Calculated properties

According to r²SCAN+rVV10, Eu2(C4O4)2(C2O4)·4H2O (No. 14) has an effective density of states for holes at T = 300 K of 7.2e+20 cm^-3, a splitting between the top valence band and the next same-spin band of 0.00 eV and an E_VBM − E_VBM(opposite spin) of 0.08 eV.
According to r²SCAN+rVV10, Tl4AgPu3S8 (R-3m) has a Tl 6s PDOS at E_F (states/eV/Tl atom) of 0.026, a Tl 6p PDOS at E_F (states/eV/Tl atom) of 0.017, an Ag 4d PDOS at E_F (states/eV/Ag atom) of 0.10, a Pu 6d PDOS at E_F (states/eV/Pu atom) of 0.040, a Pu 5f PDOS at E_F (states/eV/Pu atom) of 2.63 and a S 3p PDOS at E_F (states/eV/S atom) of 0.070.
At the r²SCAN+U shifted to the HSE06 gap level, Co2Fe3Ti(PO4)6 (No. 146) shows a n_o(589 nm) of 1.56 and a refractive index along the c axis at 589 nm of 1.58.
According to DFT (r2SCAN), the Ca-Mg-Ag compound CaMg9Ag2 (No. 141) has a volume-normalised absorption cross-section of a small spherical particle in water over 400–700 nm of 13 μm²/μm³ and a volume-normalised absorption cross-section of a small spherical particle in water over 700–1350 nm of 2.5 μm²/μm³.
At the r²SCAN+U level, FeSe4O10 (No. 30) shows a magnetization M of 0.00 μ_B/atom.
At the DFT (r2SCAN) level, the Ba-Sr-Pd compound Ba3SrPd (No. 221) shows a Ba–Pd nearest-neighbor distance of 3.20 angstrom and a Ba–Sr nearest-neighbor distance of 4.53 angstrom.
At the r²SCAN+rVV10 level, C11H8ClN5O7 (P-1) shows an effective mass of holes at 4° to the a-axis of 1.7 m₀ and an effective hole mass along a direction 6 degrees from the crystallographic b axis of 8.7 m₀.
According to DFT (r2SCAN), tetragonal Zr2Fe has a principal component of the electric field gradient at the zirconium site of -9.21 ×10²¹ V/m², an EFG asymmetry parameter η at the Zr site of 0.27, a size of the Zr NMR quadrupolar coupling C_Q of 39.2 MHz, a highest nuclear quadrupole resonance frequency of zirconium of 11.6 MHz, a principal component of the electric field gradient at the iron site of -3.23 ×10²¹ V/m² and an EFG asymmetry parameter η at the Fe site of 0.00.
At the DFT (r2SCAN) level, the Sc-Ga-Sn compound Sc2GaSn3 (No. 141) shows a Re ε_r at 633 nm wavelength of -4.6 and an ε_2 at 633 nm of 22.
At the r²SCAN+rVV10 level, Sr2CaPd3Bi4 (P-4m2) shows an elastic stiffness C11 of 77.0 GPa, an elastic stiffness C12 of 45.3 GPa, an elastic stiffness C13 of 53.6 GPa, an elastic stiffness C33 of 89.3 GPa, an elastic stiffness C44 of 16.8 GPa and an elastic stiffness C66 of 23.7 GPa.
According to DFT (r2SCAN), Nb3B2As (P63/mmc) has a Nb 4d PDOS at E_F (states/eV/Nb atom) of 0.30, a B 2p PDOS at E_F (states/eV/B atom) of 0.11, an As 4s PDOS at E_F (states/eV/As atom) of 0.013 and an As 4p PDOS at E_F (states/eV/As atom) of 0.16.
According to r²SCAN+U, zinc manganese oxide (ZnMn2O4) (No. 88) has a bulk modulus B of 173 GPa. Experiment gives ZnMn2O4 (I41/amd) a bulk modulus of 197 GPa (powder, high-pressure X-ray diffraction).
According to DFT (r2SCAN), the Mg-Zr-Ga compound MgZr2Ga2 (No. 127) has a free-carrier plasma energy without interband screening of 2.01 eV, a lowest bare plasma energy over all polarisations of 1.94 eV, a lowest bulk plasmon energy of 15.20 eV, a quasi-static Q_LSPR (−ε_1/ε_2) at 633 nm of 0.12, an opaque-surface solar absorptance α_sol of 45 % and a daylight transmittance of a 10 nm film of 26 %.
At the r²SCAN+rVV10 level, NiSeS (No. 156) shows a mean interband ε″ (800–2500 nm) of 31.
According to DFT (r2SCAN), barium iridium nitride (Ba2IrN2) (No. 139) has a L* of 54, a colour parameter a* of 1, a yellowness (b*) of -10 and a C*_ab of 10.
At the r²SCAN+rVV10 level, EuGeBr4 (No. 5) shows a magnetization M of 1.17 μ_B/atom.
According to DFT (r2SCAN), HfTi2Ni3PdAs4 (No. 6) (remark: metallic, and in good metals electrons carry most of the heat) has a Pugh's ductility index (B/G) of 2.16, a longitudinal wave velocity of 5.35 km s⁻¹, a transverse acoustic velocity of 2.86 km s⁻¹, an average elastic wave velocity v_m of 3.19 km s⁻¹, a Debye temperature (Θ_D) of 382 K and a minimum phonon thermal conductivity of 0.99 W m⁻¹ K⁻¹.
According to DFT (r2SCAN), MgNbZnIn (Pmmm) has an elastic stiffness C44 of 67.3 GPa, an elastic stiffness C55 of 74.0 GPa and an elastic stiffness C66 of 84.0 GPa.
According to hybrid DFT (HSE06), the La-Y-Bi compound La5YBi6 (No. 12) has a calculated band-gap energy of 0.00 eV.
According to r²SCAN+rVV10 shifted to the HSE06 gap, C20H20S4Sn (I-4) has a n_o(589 nm) of 1.84 and a refractive index along the c axis at 589 nm of 1.98.
At the DFT (r2SCAN) level, the Nb-Mo-Ir compound Nb2MoIr (No. 123) shows a density of states at the Fermi level of 0.67 per eV per atom.
At the DFT (r2SCAN) level, Ca2GeS3 (No. 71) shows an energy offset between the first and second valence bands of 1.30 eV.
According to DFT (r2SCAN), BaGa4Sb2O12 (No. 87) has an effective mass of holes in the a–b plane of 2.8 m₀ and a hole effective mass along [001] of 3.2 m₀.
At the DFT (r2SCAN) level, Pd5CuZn4 (P4/mmm) shows a calculated band-gap energy of 0.00 eV.